DFT results

When CoNiSi4 (P4/mmm, tetragonal) (at 6 GPa) is calculated with CHGNet 0.3.0 (machine-learned potential) (remark: without LO-TO splitting), the top zone-centre optical mode is 295 cm^-1.
When Br2F2Sn (Cmmm, orthorhombic) is calculated with PET-OMAD-S+D3(BJ) (machine-learned potential), the lowest optical-branch frequency at the BZ center (negative for an imaginary mode) is 51.95 cm^-1.
We ran r2SCAN meta-GGA on C2NbSi (P3m1, trigonal) and found that its lowest optical-branch frequency at the BZ center (negative for an imaginary mode) is 87.32 cm^-1.
When SSeZn2 (Cm, monoclinic) is calculated with PBE0@PBE, the theoretical direct band gap is 3.522 eV.
We ran MACE-MPA-0 (machine-learned potential) on FeLi2N6Os (R-3, rhombohedral) and found that its E_f is 0.51 eV per atom.
When O13Ta6 (C2/m, monoclinic) (+0.8% biaxial strain in the (001) plane) is calculated with GGA-PBE, the atomic volume is 13.9 Å^3/atom.
When ε-FeSi-type nickel monosilicide is calculated with DFT-LDA, the DOS within ~0.2 eV of E_F is 0.341 states/eV per atom.
We ran GGA-PBE on Fe2GeSi (P21, monoclinic) (at 4.5 GPa) and found that its magnetization M is 0.49 μ_B/atom. As measured, FeSi0.5Ge0.5 (alloy, cubic FeSi type, P213) at ambient pressure has a saturation moment per atom of 0.1 μB (polycrystal, 5 K, spontaneous moment, SQUID magnetometry).
When AsAu2O8P (C2, monoclinic) is calculated with GGA-PBEsol, the theoretical bandgap is 1.68 eV.
We ran GGA-PBE on Li2O8Pd3Se (R-3m, rhombohedral) (on the lattice of Li2Pd3TeO8) and found that its DOS within ~0.4 eV of E_F is 0.454 states/eV per atom.
We ran GGA-PBEsol on NbO4Ru (Cmmm, orthorhombic) (on the lattice of VNbO4) and found that its magnetization M is 0.14 μ_B/atom.
We ran PET-OMat-S (machine-learned potential) on Al2LiPd (Fm-3m, cubic) and found that its atomic volume is 14.2 Å^3/atom. In the lab, it shows a volume of 13.81 Å³/atom (diffraction).
We ran GGA-PBEsol on BaSrTi2O6 (P4/mmm) (-1.2% uniaxial strain along [100]) and found that its effective mass of electrons is 0.55 mₑ.
We ran GGA-PBEsol on cubic strontium tin oxide (remark: doubtful: it includes the strain energy of another functional's geometry) and found that its energy relative to the I4/mcm phase is 38.03 meV/atom.
When AgHf2 (Cmmm, orthorhombic) is calculated with DFT-LDA, the theoretical bandgap is 0.00 eV.
We ran GGA-PBEsol on monoclinic WO3 (P21/c) (+2% biaxial strain in the (001) plane) and found that its theoretical bandgap is 1.22 eV. In the lab, unstrained WO3 (P21/c) shows a band gap of 2.7 eV.